Calculated properties

LDA run on HfPtS₂Se₂ (P3m1), Te_Se defect (next to 3 Pt), 1/8 substitution finished: computed widest band gap in the vicinity of the Fermi level = 0.210 eV, computed energy gap between occupied and unoccupied states = 0.210 eV
HSE06 run on RbKPdC2 (P3m1), Si substituting for C (site 2 of 2), 1 in 12 finished: computed widest band gap in the vicinity of the Fermi level = 1.774 eV, computed energy gap between occupied and unoccupied states = 1.774 eV
r2SCAN+rVV10 run on As₃Ga₃InP (P1), Pb_Ga defect (next to 3 As and 1 P), 1/12 substitution finished: computed widest band gap in the vicinity of the Fermi level = 0.283 eV, computed energy gap between occupied and unoccupied states = 0.000 eV
r2SCAN+rVV10+SOC run on BaSrBiSbO6 (R3), neutral Li interstitial, 30-atom cell finished: computed widest band gap in the vicinity of the Fermi level = 1.728 eV, computed energy gap between occupied and unoccupied states = 0.000 eV
HSE06 run on AlAsGa₃P₃ (Pm) finished: computed widest band gap in the vicinity of the Fermi level = 1.972 eV, computed energy gap between occupied and unoccupied states = 1.972 eV
DD-r2SCANH run on AcNa₂S₄Y (P2/m) finished: computed widest band gap in the vicinity of the Fermi level = 4.177 eV, computed energy gap between occupied and unoccupied states = 4.177 eV
LDA run on MgCN2 (R-3m) finished: computed widest band gap in the vicinity of the Fermi level = 3.815 eV, computed energy gap between occupied and unoccupied states = 3.815 eV
HSE12 run on SrLa2O4 (Fd-3m), Sc substituting for La, 1 in 8 finished: computed widest band gap in the vicinity of the Fermi level = 5.373 eV, computed energy gap between occupied and unoccupied states = 5.373 eV
HSE06 run on Bi₂O₆Sr (P3̄1m), Co_Bi defect, 1/6 substitution finished: computed widest band gap in the vicinity of the Fermi level = 2.211 eV, computed energy gap between occupied and unoccupied states = 2.211 eV, M_tot per cell = 2 μ_B, maximum local spin moment = 1.721 μ_B; vs observed: undoped Bi2O6Sr (P-31m): optical gap 2.0 eV (diffuse reflectance)
LAK run on AsO2, Br substituting for O (site 1 of 3) in a sheet, 1 in 16 finished: computed widest band gap in the vicinity of the Fermi level = 2.057 eV, computed energy gap between occupied and unoccupied states = 1.277 eV
DD-RSH-CAM run on GaInSTe (Pm), neutral Ga_In defect (next to 1 In and 3 S), supercell of 32 atoms finished: computed widest band gap in the vicinity of the Fermi level = 1.399 eV, computed energy gap between occupied and unoccupied states = 1.399 eV
DD-RSH-CAM run on Ga₂O₄Sr (Ama2) finished: computed widest band gap in the vicinity of the Fermi level = 6.535 eV, computed energy gap between occupied and unoccupied states = 6.535 eV; vs observed: Ga2O4Sr (phase not stated): optical gap 4.7 eV (optical absorption)
evGW0@r2SCAN run on orthorhombic SiSe2 (Ibam), Pd substituting for Si, 1 in 16 (remark: doubtful) finished: computed widest band gap in the vicinity of the Fermi level = 2.057 eV; vs observed: undoped SiSe2 (phase not stated): band gap 2.4 eV
DSH run on O₅TaV (Pmc2₁), neutral Va_O defect (site 5 of 5), supercell of 28 atoms (remark: doubtful) finished: computed widest band gap in the vicinity of the Fermi level = 3.539 eV
evGW0@r2SCAN run on cordierite (Al₄Mg₂O₁₈Si₅), neutral v_Al defect (site 2 of 2), supercell of 58 atoms (remark: doubtful) finished: computed widest band gap in the vicinity of the Fermi level = 3.018 eV
r2SCAN+D3(BJ)-ATM run on Li2CaBr4 (C2/m), Cl substituting for Br (3-fold site), 1 in 20 finished: computed widest band gap in the vicinity of the Fermi level = 5.425 eV, computed energy gap between occupied and unoccupied states = 5.425 eV
N12-SX run on HfMg₂O₄ (I4₁/amd), neutral Mg_Hf defect, supercell of 28 atoms finished: computed widest band gap in the vicinity of the Fermi level = 4.465 eV, computed energy gap between occupied and unoccupied states = 1.036 eV, M_tot per cell = 2 μ_B, maximum local spin moment = 0.402 μ_B
HSE06+D3(BJ) run on gamma-InSe finished: computed widest band gap in the vicinity of the Fermi level = 1.158 eV, computed energy gap between occupied and unoccupied states = 1.158 eV; vs observed: band gap 1.32 eV (rhombohedral, indirect)
HSE06 run on CdS₇SeZn₇ (P3m1), neutral v_S defect (site 4 of 7), supercell of 48 atoms finished: computed widest band gap in the vicinity of the Fermi level = 1.801 eV, computed energy gap between occupied and unoccupied states = 1.801 eV
SCAN0 run on α-Bi₂Se₃, Ga_Bi defect, 1/14 substitution finished: computed widest band gap in the vicinity of the Fermi level = 1.963 eV, computed energy gap between occupied and unoccupied states = 1.963 eV; vs observed: undoped Bi2Se3 (tetradymite, R-3m): band gap 0.27 eV (298 K)
mTASK run on tetragonal BaMoO₄ finished: computed widest band gap in the vicinity of the Fermi level = 5.443 eV, computed energy gap between occupied and unoccupied states = 5.443 eV; vs observed: optical gap 4.5 eV (scheelite, powder, ball-milled 5 h at 500 rpm, crystallite size 24 nm, UV-Vis absorption)
HSE06 run on AsIn₄P₃ (I2₁2₁2₁), S_As defect, 1/4 substitution finished: computed widest band gap in the vicinity of the Fermi level = 0.926 eV, computed energy gap between occupied and unoccupied states = 0.000 eV
optB86b-vdW run on ZnV2O6 (Amm2) finished: computed widest band gap in the vicinity of the Fermi level = 1.522 eV, computed energy gap between occupied and unoccupied states = 1.522 eV; vs observed: ZnV2O6 (C2/m): band gap 2.09 eV (powder, diffuse reflectance)
PBEsol+U run on spinel Mg₂O₄Si, Pt_Mg defect, 1/16 substitution (remark: doubtful) finished: computed widest band gap in the vicinity of the Fermi level = 1.462 eV; vs observed: undoped Mg2O4Si (forsterite, Pnma): band gap 8.8 eV